Mg1 N1 Sb1 Si1 (space group P3m1, #156)
functional: RPBE
elastic stiffness coefficient c33: 95.34 GPa
elastic stiffness coefficient c44: 15.19 GPa

Nb3AlC2 (space group P63/mmc)
functional: PBEsol
elastic stiffness coefficient c33: 351.8 GPa
elastic stiffness coefficient c44: 162.2 GPa
Voigt-Reuss-Hill Poisson ratio ν_VRH: 0.221
longitudinal sound velocity vl (polycrystalline): 7.690 km/s
S-wave velocity of the polycrystalline material: 4.601 km/s
θD from the mean sound velocity: 641.3 K

trigonal Se (space group P3221)
functional: r2SCAN+D3(BJ)
elastic stiffness coefficient c33: 89.15 GPa
elastic stiffness coefficient c44: 21.83 GPa
Voigt-Reuss-Hill Poisson ratio ν_VRH: 0.262
lab value: C33 = 76.1 GPa (trigonal, single crystal, 298 K), C44 = 14.8 GPa (trigonal, single crystal, 298 K), Poisson's ratio = 0.27 (trigonal, isotropic value calculated from elastic data)

ordered GaSe0.5S0.5 (space group R3m, #160)
functional: PBE+D3(BJ)
elastic stiffness coefficient c33: 35.52 GPa
elastic stiffness coefficient c44: 11.75 GPa

Mg3ZnO4 (space group P3m1)
functional: PBE
elastic stiffness coefficient c33: 198.6 GPa
elastic stiffness coefficient c44: 42.74 GPa
Voigt-Reuss-Hill Poisson ratio ν_VRH: 0.326
longitudinal sound velocity vl (polycrystalline): 7.287 km/s
S-wave velocity of the polycrystalline material: 3.701 km/s
θD from the mean sound velocity: 535.8 K

rutile-type SiO2
functional: PBEsol
elastic stiffness coefficient c33: 714.5 GPa
elastic stiffness coefficient c44: 239.0 GPa
Voigt-Reuss-Hill Poisson ratio ν_VRH: 0.210
longitudinal sound velocity vl (polycrystalline): 11.61 km/s
S-wave velocity of the polycrystalline material: 7.032 km/s
θD from the mean sound velocity: 1164 K
lab value: C33 = 776 GPa (stishovite (rutile structure), 298 K), C44 = 252 GPa (stishovite (rutile structure), 298 K), Poisson's ratio = 0.204 (ultrasonic sound velocities), longitudinal speed of sound = 11.7 km/s (stishovite, 298 K, isotropic average from elastic moduli), transverse speed of sound = 7.405 km/s (stishovite, single crystal, 298 K, Hill average from single-crystal constants, Brillouin scattering), Debye temperature = 1217 K (stishovite, 298 K, from elastic constants, from room-temperature elastic moduli)

ordered Sn0.5Si1.5GeC (space group P3m1, #156)
functional: revPBE+D3(BJ)
elastic stiffness coefficient c33: 276.7 GPa
elastic stiffness coefficient c44: 54.91 GPa
Voigt-Reuss-Hill Poisson ratio ν_VRH: 0.240
empirical-model Hv: 8.886 GPa
longitudinal sound velocity vl (polycrystalline): 6.087 km/s
S-wave velocity of the polycrystalline material: 3.562 km/s

Al1 N3 Y2 (space group P-3m1, #164), at p = 10 GPa
functional: PBEsol
elastic stiffness coefficient c33: 426.6 GPa
elastic stiffness coefficient c44: 136.9 GPa